Computed values

At the r2SCAN+U+rVV10 level, PdCrF<sub>6</sub> [P-1] shows an average volume per atom of 11.6 Å³/atom.
According to r2SCAN+rVV10, NaHg<sub>2</sub>TaBr<sub>6</sub> [Fm-3m] has a D<sub>calc</sub> of 5.74 g cm⁻³, an energy above the convex hull of competing phases of 113 meV per atom and a cohesive energy per atom of 2.84 eV per atom.
According to r2SCAN+rVV10, LiScCl<sub>2</sub> [P6<sub>3</sub>/mmc] has a D<sub>calc</sub> of 2.97 g cm⁻³ and a cohesive energy per atom of 3.86 eV per atom.
At the HSE level, K<sub>2</sub>NaCrF<sub>6</sub> [P4/mmm] shows a lowering of the HSE06 energy gap when all spins are set parallel of 0.66 eV and a FM-state bandgap (HSE06) of 2.77 eV.
At the r²SCAN level, FeCo [Fd-3m] shows an average volume per atom of 11.3 Å³/atom. As measured, FeCo (Pm-3m) has a volume of 11.66 Å³/atom (diffraction).
According to r²SCAN, BaSc2F8 [Cmmm] has a ΔE<sub>f</sub> of -4.21 eV per atom.
According to HSE, Ca2CuZn2SbAs2 [P63/mmc] has a D<sub>calc</sub> of 5.08 g cm⁻³ and an energy above the convex hull of competing phases of 29 meV per atom.
At the r²SCAN level, LaCo5As3 [Cmcm] shows an average volume per atom of 14.8 Å³/atom.
According to HSE06 with spin-orbit coupling, LiBaSb [P-6m2] has a calculated band gap E<sub>g</sub> of 1.10 eV.
According to GGA-PBE, aluminum oxyfluoride [Pmn2<sub>1</sub>] has a ΔE<sub>f</sub> of -3.14 eV per atom.
At the r²SCAN level, ScNbAl<sub>4</sub> [F-43m] shows an average volume per atom of 16.7 Å³/atom.
At the r²SCAN level, CsTaVO<sub>5</sub> [C2/m] shows a ΔE<sub>f</sub> of -2.78 eV per atom.